First-principles data

At the rev-vdW-DF2//r²SCAN+rVV10 level, the reaction [C2H3O2]* + Ru(C6H6)(chd) → [C2H3O2]Ru(C6H6)* + chd (Ru(C6H6)(chd) = (benzene)(1,3-cyclohexadiene)ruthenium) at a full inhibitor layer of acetic acid (bound by AcOH → C2H3O2* + ½ H2; 5.6 per nm²), less one molecule per cell, on bare (100) face of TiN (lateral cell area: 1.78 nm²) (remark: not checked against measurements; from a constrained structure, not a true saddle; its electronic state is in doubt) shows a transition-state energy (relative to the separated reactants) of 3.33 eV and an activation barrier (from the adsorbed state) of 4.22 eV.
At the scalar-relativistic CCSD(T) level, a neutral Na atom interacting with a neutral Mg atom in vacuum (lowest state found, referenced to the free atoms) (remark: not checked against measurements) shows an interaction energy (0.8 Å apart) of 94.50 eV, an interaction energy (0.9 Å apart) of 57.62 eV, an interaction energy (1 Å apart) of 36.24 eV, an interaction energy (1.1 Å apart) of 23.73 eV, an interaction energy (1.2 Å apart) of 16.27 eV and an interaction energy (1.3 Å apart) of 11.69 eV.
At the optB86b-vdW on r²SCAN geometries level, a silicon-for-tantalum substitution in Ta$_4$N$_5$ [I4/m, tetragonal] (remark: not checked against measurements) shows a solution energy (against bulk Si and bulk Ta) of 2.72 eV.
At the PBEsol level, (0001) cleavage through a layer of substitutional Ni on Co sites in Co [P6$_3$/mmc, hexagonal] (4.78 Ni atoms/nm² (1 per 4 primitive surface cells), charge-neutral supercell, cleaved between atomic layers 1.98 Å apart) shows a rigid separation energy (at a rigid opening of 2.2 Å) of 4.732 J/m² and a rigid separation energy (rigidly separated, far apart) of 5.085 J/m².
According to r²SCAN+rVV10, the reaction Si-H + H2 → Si-H + H2 of one molecule with one Si-H bond in hydrogenated amorphous silicon carbide (SiC:H) with 42% H (modelled as Si40C44H60) (at one 1.49 Å bond picked for a low transition state, with the attacked Si bonded to 1 H and 3 C, and the leaving H to 1 Si) (remark: the glass is a bond-switching model; an exchange, so it measures only a rearrangement of the glass) has a zero-point correction to the reaction energy (from the free gas and the empty glass, with the by-product removed to the gas) of 0.00 eV.
According to ωB97M-V//ωB97X-D3(BJ), the gas-phase dissociative electron attachment e⁻ + Mg(OMe)2 → Mg(OMe) + OCH3⁻ (remark: not checked against measurements) has a thermochemical threshold energy at 0 K of 2.60 eV.
According to transition-state theory with Eckart tunneling on r²SCAN-D4//ωB97X-D3(BJ), the gas-phase reaction Si(CH3)3(OCH3) + B(OH)(OSiH3)2 → Si(CH3)3(OB(OSiH3)2) + CH3OH (second reactant: a molecular model of boron's hydroxyl; surface modeled: silica) (remark: not checked against measurements) has a log10 of the rate constant in cm³ molecule⁻¹ s⁻¹ (100 °C, high-pressure limit) of -31.1, a log10 of the rate constant in cm³ molecule⁻¹ s⁻¹ (200 °C, high-pressure limit) of -28.0, a log10 of the rate constant in cm³ molecule⁻¹ s⁻¹ (300 °C, high-pressure limit) of -26.0 and a log10 of the rate constant in cm³ molecule⁻¹ s⁻¹ (400 °C, high-pressure limit) of -24.6.
According to scalar-relativistic r²SCAN, a neutral Zn atom interacting with a neutral La atom in vacuum (lowest-energy spin-unrestricted solution found) has a net number of unpaired spins (0.7 Å apart) of 3, a net number of unpaired spins (0.8 Å apart) of 3, a net number of unpaired spins (0.9 Å apart) of 1, a net number of unpaired spins (1 Å apart) of 1, a net number of unpaired spins (1.1 Å apart) of 1 and a net number of unpaired spins (1.2 Å apart) of 1.
According to r2SCAN, TiSrO$_3$ [Pm$\bar{3}$m, cubic] (cubic perovskite structure, in tension along [100], other stresses relaxed) (remark: not checked against measurements; in r2SCAN the structure is unstable, or nearly so, even before it's strained; earlier instabilities weren't tested) has an engineering tensile strain at the peak stress of 22.5 %.
At the r²SCAN + one-dimensional multiphonon theory with HSE06 coupling level, Ti on Si's site in beta-Si3N4 [P63/m] (net spin 1 μB at charge -1 and 2 μB at charge -2) (remark: other routes probably dominate; depends on where the coupling is taken; such values missed their lab check badly, and real capture can be far faster) shows a direct multiphonon capture cross-section at 300 K (electron capture at charge -1) of 4.4e-21 cm².
According to r2SCAN, a platinum-for-nickel substitution in NiSi [Pnma, orthorhombic] (remark: not checked against measurements) has a formation energy relative to that of Pt's most stable site (extreme Ni-rich limit, where a native defect costs no energy) of 0.00 eV, a formation energy relative to that of Pt's most stable site (extreme Si-rich limit, where a native defect costs no energy) of 0.00 eV and a formation energy relative to that of Pt's most stable site (chemical potentials midway between their two extremes) of 0.00 eV.
According to transition-state theory on r²SCAN+rVV10, tetrakis(dimethylamido)hafnium adsorbed on a full inhibitor layer of acetic acid (bound by AcOH + OH* → C2H3O2* + H2O; 4.1 per nm²) on OH-terminated amorphous TiO$_2$ (4.1 OH nm⁻²) (lateral cell area: 1.46 nm²) (remark: not checked against measurements; one patch of a glass that a learned potential made; with estimated vibrations) has a log10 of the rate constant of molecular desorption in s⁻¹ (150 °C) of 11.8.
At the transition-state theory on rev-vdW-DF2//r²SCAN+rVV10 level, the reaction HfCp(NMe2)3 → C11H22HfN3* + H* (by C-H scission; HfCp(NMe2)3 = (cyclopentadienyl)tris(dimethylamido)hafnium) at a full inhibitor layer of 1,2,4-triazole (bound by triazole → C2H3N3*; 3.8 per nm²) on clean Ru(0001) (1.57 nm² surface unit cell, gas-phase pressure of 10 Pa) (remark: not checked against measurements; with estimated vibrations) shows a Arrhenius activation energy of the reaction from the adsorbed state (250 °C) of 0.99 eV, a log10 of the rate constant of the reaction from the adsorbed state in s⁻¹ (250 °C) of -1.1, a log10 of the reverse rate constant in s⁻¹ (250 °C) of 11.4 and a log10 of the reaction probability per collision (250 °C) of -14.0.
According to r2SCAN, wurtzite AlN containing 25 at.% neodymium relative to total cations (cell and ions relaxed to zero stress, single Al$_{36}$Nd$_{12}$N$_{48}$ SQS cell) has a static permittivity perpendicular to c (at fixed strain) of 11.50 and a static permittivity along c (at fixed strain) of 13.67.
At the LAK + Landauer transport level, the planar fault with fault vector ≈ [0.65 -0.65 0.5] obtained by relaxing the 1/2[1 $\bar{1}$ 1](1 1 0) APB in CsCl-type OsAl (remark: the same calculation in r2SCAN missed its lab check on pure metals' clean boundaries; it slid to another displacement vector as it relaxed) shows a specific resistance of 1.55 fΩ m², a mean electron reflection probability of 67.5 % and a Landauer conductance per area of 0.4362 ×10¹⁵ S/m².
According to r2SCAN, NP-SnPdLa (short axis b, intermediate axis a, long axis c) has a lattice constant a of 7.711 Å, a lattice constant b of 4.780 Å and a lattice constant c of 8.002 Å. In the lab, SnPdLa (Pnma) shows a = 7.638, b = 4.735, c = 7.994 Å (single crystal, single-crystal X-ray diffraction, on the paper's own axes).